Simulation summary

ScYSi2O7 (C2), on the lattice of ScInSi2O7 | DFT-LDA | electron effective mass: 1.86 m₀
orthorhombic Zn₂SnCdO₄ (Imm2, No. 44), under 2.5 GPa pressure | PBE+D3(BJ) | lattice parameter a: 5.623 Å | unit cell dimension b: 5.669 Å | cell length c: 7.328 Å | mass per unit volume: 6.054 g/cc | average nearest-neighbour interatomic distance: 2.068 Å | shortest O–X distance (X in the first shell): 2.011 Å
cubic CsSnBr3 (Pm-3m), -1% uniaxial strain along [110] | DFT (PBE) | lowest ω_opt(Γ) (< 0 if imaginary): -34.47 cm⁻¹
YTaO4 (Cmmm) | DFT (PBE) (remark: without LO-TO splitting) | top zone-centre optical mode: 782 cm⁻¹; vs observed: YTaO4 (M fergusonite (monoclinic)): highest zone-centre phonon = 825 cm⁻¹ (Raman-active modes only, Raman spectroscopy)
rhombohedral PbAg₂Ba (R-3m, No. 166), uniaxial [0001] strain of -3% | DFT (PBEsol) | lattice parameter a: 4.941 Å | cell length c: 16.01 Å | mass per unit volume: 8.247 g/cc | average nearest-neighbour interatomic distance: 3.007 Å | shortest Ba–X distance (X in the first shell): 3.276 Å | maximum distance from Ba to its first-shell neighbors: 3.906 Å
cubic AlNi₂W (Fm-3m, No. 225), under 16 GPa pressure | DFT (PBE) | volume: 12.1 Å3/atom
zinc-blende CdTe (F-43m), +1.2% biaxial strain in the (001) plane | WC | E_strain: 1.174 meV per atom | mean in-plane stress (negative in compression): 0.472 GPa
TaNbGa6 (P4/mmm), +3% biaxial strain in the (001) plane | DFT-LDA | calculated bandgap energy: 0.00 eV
tetragonal CoPtFe₂ (I4/mmm, No. 139), lattice parameters set to Fe₂PtPd values | DFT (PBEsol) | Drude plasma energy ħω_p along the c axis: 5.443 eV | directionally averaged resistivity–mean free path product: 7.082 10⁻¹⁶ Ω m² | ρλ figure of merit for basal-plane transport: 6.279 10⁻¹⁶ Ω m² | out-of-plane (c-axis) ρλ product: 9.516 10⁻¹⁶ Ω m²
spinel manganese dioxide, spin polarisation off | DFT (PBEsol) | calculated bandgap energy: 0.00 eV; vs observed: MnO2 (P42/mnm): band gap = 0.26 eV (powder)
MnVAsP (P3m1), at 6 GPa | DFT (PBEsol) | lattice parameter a: 3.135 Å | cell length c: 6.108 Å | mass per unit volume: 6.762 g/cc | average nearest-neighbour interatomic distance: 2.321 Å | shortest V–X distance (X in the first shell): 2.362 Å | maximum distance from V to its first-shell neighbors: 2.459 Å
Cd3HgZnS5 (Cm) | DFT (r2SCAN) | volume: 24.2 Å3/atom
IrCuAl2 (P3m1), on the lattice of NiCuAl2 | DFT-LDA | calculated bandgap energy: 0.00 eV
trigonal TiSiC₂ (P3m1, No. 156), lattice parameters set to HfSiC₂ values | DFT-LDA | calculated minimum vertical band gap: 1.306 eV
cubic iron monoaluminide (Pm-3m, No. 221) | PW91 | longitudinal acoustic velocity (polycrystalline average): 7.327 km/s | vt (polycrystal): 4.154 km/s | Debye temperature from elastic wave velocities: 603.0 K
rhombohedral PbGePBi (R3m, No. 160) | DFT (PBE) (remark: doubtful) | cell length c: 20.37 Å
trigonal AlGa₃N₄ (P3m1, No. 156) | HSE06@PBE | calculated minimum vertical band gap: 3.393 eV; vs observed: AlGa3N4 (alloy, P63mc): band gap = 3.95 eV (film, 106 nm, 300 K, spectroscopic ellipsometry)
trigonal Zn₂MgO₃ (P3m1, No. 156), ε_biax = +2.25% in the (0001) plane, all other strains zero | SevenNet-l3i5 (machine-learned potential) | E_strain: 10.97 meV per atom | mean in-plane stress (negative in compression): 6.046 GPa
tetragonal ZnAu₂O₄ (I4₁/amd, No. 141) | hybrid DFT (HSE06) | calculated bandgap energy: 2.52 eV
rhombohedral AlAuCdO₄ (R3m, No. 160), lattice parameters set to ZnAuAlO₄ values | WC | DOS near EF (about ±0.2 eV): 0.245 states/eV per atom
3C-silicon carbide, biaxially strained by -0.5% in the (111) plane | DFT-LDA | E_strain: 0.994 meV per atom | mean in-plane stress (negative in compression): -3.124 GPa
ε-indium(III) sulfide, biaxially strained by +0.8% in the (0001) plane | DFT (PBE) | lowest ω_opt(Γ) (< 0 if imaginary): 58.41 cm⁻¹
monoclinic GeTe₃S (Cm, No. 8) | optB88-vdW | DOS near EF (about ±0.2 eV): 0.294 states/eV per atom
hexagonal molybdenum phosphide (P-6m2, No. 187), biaxially strained by -3% in the (0001) plane | DFT (PBEsol) | strain along the (0001) plane normal: 2.105 %